tetragonal Li₃AgI₄ (I-42m) by LMBJ (remark: doubtful) -> hole mass (harmonic mean over directions) 1.345 m_e
tetragonal Mg₂PdSi₂ (P4/mbm) by PET-OMAD-S (machine-learned potential) (remark: without LO-TO splitting) -> highest zone-center phonon frequency 422 cm-1
MgCd2ZnS2O2 (Pm) by TPSS (remark: doubtful: it includes the strain energy of another functional's geometry) -> formation energy -1.20 eV/atom
Zn3PBrI2 (Pm) by PBEsol -> volume 27.9 Å³/atom
orthorhombic MgY₂O₄ (Cmcm) by r2SCAN -> highest zone-centre vibration of the computed cell 589.8 cm⁻¹
Cs2AgBiBr6 (Fm-3m), at 2 GPa by PBEsol (remark: without LO-TO splitting) -> highest zone-center phonon frequency 196 cm-1; vs measured: Cs2AgBiBr6 (Fm-3m) at ambient pressure: highest zone-centre phonon 175 cm⁻¹ (single crystal, Raman spectroscopy at 532 nm)
Sr2ScWS3O3 (Cm) by r2SCAN -> lowest optical phonon at the zone centre (negative if imaginary) 31.45 cm⁻¹
trigonal Hg₂Zn (P-3m1) by PBEsol -> density 12.64 g/cm³, mean distance to the nearest neighbour 2.771 Å, lattice constant a 3.345 Å, lattice constant c 6.325 Å, mean distance from the Hg site to its 12 nearest neighbours 3.126 Å
tetragonal AlBAs₂ (P-4m2) by r2SCAN -> theoretical band gap 0.95 eV
cubic TiTa₂Mo (Fm-3m) by PBEsol -> bulk modulus 200 GPa
cubic Cs₂LiIrO₆ (Fm-3m) by r2SCAN -> volume 15.4 Å³/atom
K2NiF4-type Ba₂ZrO₄, uniaxial strain ε = +1% along [100] by r2SCAN -> energy relative to the unstrained cell 0.912 meV/atom, uniaxial stress, positive in tension 1.902 GPa
wurtzite MgSe (P63mc) by LDA -> volume 25.9 Å³/atom
Hf3TaS6Se2 (C2/m) by optB88-vdW -> density of states within about 0.4 eV of the Fermi level 0.348 states/eV per atom
BaLa2Ni (R3m) by PBEsol -> formation energy -0.06 eV/atom
tetragonal Ba₃Sc₂Cu₂O₅Se₂ (I4/mmm) by HSE06 -> theoretical smallest direct gap 2.873 eV; vs measured: band gap 3.09 eV (powder, diffuse reflectance)